First-principles data

C3ClN (space group P21/m) | LDA (remark: doubtful: it includes the strain energy of another functional's geometry) | ΔHf: 0.7 eV atom⁻¹
Al2Ga2PAs3 (space group Pmm2) | HSE | atomic volume: 22 A^3/atom
Rb2AsOF5 (space group I4mm) | SevenNet-l3i5 (machine-learned potential) | ΔHf: -2.4 eV atom⁻¹
SrSnN2 (space group I-42d), on the lattice of CaSnN2 | GGA-PBEsol | theoretical min. direct gap: 1.690 eV
InGa3P3As (space group P3m1) | LDA | ΔHf: -0.3 eV atom⁻¹
Ba2ZnWO6 (space group Fm-3m) | SCAN | theoretical min. direct gap: 3.479 eV
TiMo2TaSi4 (space group Pmm2), -3% uniaxial deformation along [010] | r²SCAN (remark: without LO-TO splitting) | highest Γ-point phonon frequency: 440 1/cm
Mg2ZnCdO4 (space group I-4) | vdW-DF-C09 | theoretical min. direct gap: 1.535 eV
Pd2InAl2 (space group C2/m) | optPBE-vdW | electronic density of states near the Fermi level (within about 0.4 eV): 0.292 states/eV per atom
magnesium selenate (space group I-4) | GGA-PBEsol | me*: 0.69 m_e
TiTaCSe2 (space group P3m1) | HSE06+D3(BJ) | min. optical phonon freq. at Γ (imag. as negative): 107.4 1/cm
V4WRu (space group Cmmm), (001)-plane biaxial strain: -1% | GGA-PBEsol | atomic volume: 13 A^3/atom
K2CdSnS4 (space group I-42m), at 6 GPa | GGA-PBEsol (remark: without LO-TO splitting) | highest Γ-point phonon frequency: 369 1/cm
Heusler GdPd2In, (001)-plane biaxial strain: -1% | GGA-PBEsol | atomic volume: 19 A^3/atom [experimental value: unstrained GdPd2In (Fm-3m): volume 19.27 Å³/atom (diffraction)]
La2AlSi (space group Amm2) | BEEF-vdW | ΔHf: -0.6 eV atom⁻¹
MgHfPd2 (space group Fm-3m), +1% biaxial strain in the (111) plane | PET-OMat-S (machine-learned potential) | atomic volume: 17 A^3/atom